DFT results

1. C9H13NO6 (P21, No. 4): r2SCAN+rVV10 calculated energy gap 5.7 eV
2. NiPt3O6 (Cmmm, No. 65): HSE06 hybrid DFT calculated energy gap 1.1 eV
3. Cr2(SO4)3 (P21/c, No. 14): HSE06 hybrid DFT calculated energy gap 4.8 eV
4. Cs3CePu2S6 (C2/m, No. 12): HSE06 hybrid DFT calculated energy gap 2.6 eV
5. Sr2Au7Ga (P-4m2, No. 115): HSE06 hybrid DFT calculated energy gap 0.0 eV
6. kermesite (Sb2OS2) (P-1, No. 2): HSE06 hybrid DFT calculated energy gap 2.0 eV
7. Cs2AgCo3F12 (C2/m): r2SCAN+U calculated energy gap 0.9 eV
8. Ce2P3N7 (C2/c, No. 15): HSE06 hybrid DFT calculated energy gap 3.1 eV
9. LiMnHP2O7 (P-1, No. 2): r2SCAN+U calculated energy gap 4.4 eV
10. Li3Co(BO3)2 (P-1, No. 2): HSE06 hybrid DFT calculated energy gap 3.1 eV
11. HfTiMoAl (F-43m): r2SCAN meta-GGA calculated energy gap 0.0 eV
12. Mg2Ni2Ga (Immm, No. 71): r2SCAN meta-GGA calculated energy gap 0.0 eV
13. CrMnIr6 (P4/mmm, No. 123): r2SCAN meta-GGA calculated energy gap 0.0 eV
14. (NH4)2SnP4O13 (P-1, No. 2): HSE06 hybrid DFT calculated energy gap 6.3 eV
15. Mg2NCl (R-3m): HSE06 hybrid DFT calculated energy gap 3.6 eV
16. Ni4Pd15Pt (P4/mmm): HSE06 hybrid DFT calculated energy gap 0.0 eV
17. NiSe4 (P21/c): r2SCAN+rVV10 calculated energy gap 0.0 eV
18. Ba3Ta2S8 (R-3m): HSE06 hybrid DFT calculated energy gap 3.1 eV
19. CaLa2NpN4 (Fmm2, No. 42): HSE06 hybrid DFT calculated energy gap 0.9 eV
20. BaS3 (P-421m, No. 113): GW (G0W0@r2SCAN) calculated energy gap 3.0 eV; vs experimental value: BaS3 (P-421m): band gap = 2.51 eV (nanostructure, diffuse reflectance)
21. Ag7FeF12 (R-3, No. 148): HSE06 hybrid DFT calculated energy gap 0.0 eV
22. Na3LiSn2O6 (C2/m): HSE06 hybrid DFT calculated energy gap 4.6 eV
23. Rb2PrSmSe4 (P2/m, No. 10): HSE06 hybrid DFT (remark: 4f levels left out) calculated energy gap 2.6 eV
24. UPuCl6 (R-3, No. 148): HSE06 hybrid DFT calculated energy gap 1.7 eV
25. KLaMnTe3 (Cmcm): HSE06 hybrid DFT calculated energy gap 2.2 eV
26. Rb2MnCl5 (I4mm): HSE06 hybrid DFT calculated energy gap 1.9 eV
27. KCd2F6 (P-31m): r2SCAN meta-GGA calculated energy gap 0.0 eV
28. CaInCr2O8 (I-4m2, No. 119): HSE06 hybrid DFT calculated energy gap 1.9 eV
29. C14H32Br6P2Se (P-1, No. 2): HSE06 hybrid DFT calculated energy gap 3.1 eV
30. Y2AgZn4Al3 (P-4m2): r2SCAN meta-GGA calculated energy gap 0.0 eV
31. BN (Fmm2, No. 42): GW (G0W0@r2SCAN) calculated energy gap 5.5 eV; vs experimental value: BN (hexagonal, P63/mmc): band gap = 6.0 eV
32. CoAlF6 (P-1): r2SCAN+U calculated energy gap 2.3 eV